DFT results

- Fe6Co4NiPd (#12): DFT-HSE06 (remark: doubtful: it relaxed to a cell whose proportions differ from the given one's by over 8%) average volume per atom 12.4 Å3/atom
- V2Co3Ni (#65), 2.5 GPa: DFT-r2SCAN cell parameter a 3.570 Å, length of lattice vector b 10.81 Å, length of lattice vector c 3.360 Å, crystal density 8.639 g/cm³, average distance from each atom to its closest neighbor 2.426 Å, shortest Ni nearest-neighbour distance 2.451 Å
- Cs3Ag2AuCl6 (C2/m): DFT-HSE06 minimum optical phonon frequency ω_min at the Γ point (imaginary modes negative) 16.87 cm⁻¹
- BaRhIrSn2 (#119): PET-OMat-S (machine-learned potential) average volume per atom 24.7 Å3/atom
- Al4PSb3 (#160): DFT-r2SCAN ΔH_f -0.32 eV atom⁻¹
- Al4N3P (#156): MACE-MPA-0 (machine-learned potential) B_0 148 GPa
- CsCl-type KH (Pm-3m), +1.2% biaxial strain in the (001) plane: r2SCAN+D4 static dielectric constant κ 10.1
- InAl3P3As (Pmm2), +0.75% biaxial strain in the (001) plane: TM average volume per atom 22.1 Å3/atom
- Hf3TaPd2 (#99): DFT-HSE06 density of states within about 0.2 eV of the Fermi energy 0.465 states/eV per atom
- silver aluminum sulfide (#156), ε_biax = +1% in the (10-10) plane: DFT-PBEsol average volume per atom 18.1 Å3/atom; vs measured: unstrained AgAlS2 (P3m1): volume 18.14 Å³/atom (diffraction)
- ZrTiSe2Te2 (#156): HSE06+D3(BJ) ΔH_f -1.16 eV atom⁻¹
- SnSc4Te7 (P-3m1): r2SCAN+rVV10 crystal density 5.423 g/cm³, average distance from each atom to its closest neighbor 2.919 Å, cell parameter a 4.180 Å, length of lattice vector c 24.12 Å, average of the 6 shortest interatomic distances from the Sc site 2.951 Å
- In2AlP2Sb (#156), in the unit cell of In2GaP2Sb: DFT-r2SCAN density of states within about 0.2 eV of the Fermi energy 0.025 states/eV per atom
- LiMgHgAs (#216): DFT-HSE06 computed minimum vertical band gap 0.225 eV
- Mg3ZnSe3Te (#6), in the unit cell of Cd3ZnSe3Te: DFT-PBEsol minimum optical phonon frequency ω_min at the Γ point (imaginary modes negative) 48.88 cm⁻¹
- ZrTi3Si4 (#6): WC density of states within about 0.2 eV of the Fermi energy 0.306 states/eV per atom
- BaPbI (#166), uniaxial strain ∥ [11-20]: +1%: MACE-MPA-0+D3(BJ) (machine-learned potential) (remark: without LO-TO splitting) ω_max(Γ) 114 cm⁻¹
- ScNi4Cd (F-43m), on the lattice of ScNi4Zn: DFT-PBEsol e-ph coupling constant 0.138, average distance an electron travels between collisions at 300 K 10.97 nm
- Cs2OsZnC6N6 (#225): DFT-PBEsol (remark: without LO-TO splitting) ω_max(Γ) 2157 cm⁻¹
- LaYPS (#160): DFT-r2SCAN 300 K lattice-scattering resistivity in the basal plane 16.94 μΩ cm, ρ_ph(300 K) along c 16.46 μΩ cm, e-ph coupling constant 0.268, average distance an electron travels between collisions at 300 K 10.78 nm
- LiBiS2 (R-3m), -0.75% biaxial strain in the (0001) plane: DFT-PBEsol (remark: without LO-TO splitting) ω_max(Γ) 272 cm⁻¹
- antimony(III) oxyfluoride (#4): rVV10 computed E_gap 2.81 eV
- ZnHg2TeSSe (#4): DFT-r2SCAN (remark: doubtful: the gap is so narrow that the bands may be inverted) harmonic mean of the directional hole effective masses 0.076 mₑ
- KTlS (#156): MACE-MPA-0 (machine-learned potential) average volume per atom 33.2 Å3/atom
- gamma-germanium telluride (#62), ε_biax = +2% in the (001) plane: r2SCAN+rVV10 energy relative to the unstrained structure 4.558 meV atom⁻¹, mean in-plane normal stress in the tension-positive convention 1.286 GPa
- SrZrAu2 (#123): DFT-r2SCAN minimum optical phonon frequency ω_min at the Γ point (imaginary modes negative) 60.90 cm⁻¹
- AgHgBiF6 (#143): vdW-DF3-opt1 ΔH_f -1.87 eV atom⁻¹
- Ag2B (#164): DFT-PBEsol density of states within about 0.2 eV of the Fermi energy 0.262 states/eV per atom, ħω_p (directional average) 7.234 eV, ħω_p,ab 7.939 eV, Drude plasma frequency for light polarized along c 5.563 eV, orientationally averaged ρλ figure of merit 10.03 10⁻¹⁶ Ω m², product of resistivity and electron mean free path in the ab plane 8.123 10⁻¹⁶ Ω m²
- VW2CN2 (C2), at 5 GPa: DFT-HSE06 average volume per atom 9.5 Å3/atom
- RbInSbH (#156): SevenNet-0+D3(BJ) (machine-learned potential) average volume per atom 30.0 Å3/atom
- Cs2TaSCl5 (I4mm): N12 average ε_∞ 3.034, directionally averaged long-wavelength refractive index 1.742, birefringence n_∥ − n_⊥ relative to the optic axis 0.052
- ZrVAs (#69): SCAN+rVV10 density of states within about 0.4 eV of the Fermi energy 0.534 states/eV per atom